Within PBEsol, Ga5SbP4As2 (Cm) is found to have a volume of 21.9 Å3/atom.
Experiment gives NiFe (P4/mmm) at ambient pressure a volume of 11.49 Å³/atom (diffraction). Within EAM (force field), NiFe (Pm-3m) (at 7.5 GPa) is found to have a volume of 11.0 Å3/atom.
Nb3Co3Ge2Si (P-62m) (-3% biaxial strain in the (10-10) plane, other dimensions held) was studied in PBE, where its calculated energy band gap equals 0.00 eV.
A sheet of Bi2Se2Te (-1.5% biaxial strain in its plane) was studied in PBE+D3(BJ), where its E_vac − E_CBM equals 4.55 eV.
Within r2SCAN, Nb3WC2 (Cm) is found to have a ΔH_f of -0.50 eV atom⁻¹.
Pt2Al9 (P2_1/c) (+1.5% isotropic strain within the (001) plane) was studied in PBE, where its mean density of states in a window of roughly ±0.4 eV centred on E_F equals 0.283 states/eV per atom.
Experiment gives Nb3Ga (Pm-3n) a volume of 17.21 Å³/atom (diffraction). Within PET-OMAD-S (machine-learned potential), Nb3Ga (Pm-3m) is found to have a volume of 16.8 Å3/atom.
Nb5Mn5Si6 (P31m) (at 2 GPa) was studied in r2SCAN (remark: doubtful), where its volume equals 14.5 Å3/atom.
Within PBEsol, Mo9PtCoCu (P4mm) is found to have a volume of 14.5 Å3/atom.
Within SevenNet-0+D3(BJ) (machine-learned potential), Na2HgGeO4 (Pmm2) (at 4.5 GPa) is found to have a volume of 11.5 Å3/atom.
Ni4ZnO5 (Immm) was studied in rigid-ion Morse (force field), where its volume equals 9.2 Å3/atom.
TiHf2NbSe8 (Cmm2) was studied in r2SCAN, where its volume equals 24.6 Å3/atom.